Simulation summary

In experiments on Be3N2 (Ia-3), the volume is 6.75 Å³/atom (diffraction). We ran r2SCAN+rVV10 on Be3N2 (space group P63/mmc) and found that its volume is 7 Å³ per atom.
We ran HSE06 hybrid DFT on Cs2CuSb (space group Cmcm, #63) and found that its volume is 41 Å³ per atom.
We ran r2SCAN+rVV10 on Al2ClFO2 (space group P21/m, #11) and found that its volume is 13 Å³ per atom.
We ran r2SCAN+rVV10 on CrInRbSe3 (space group C2/m, #12) and found that its volume is 32 Å³ per atom.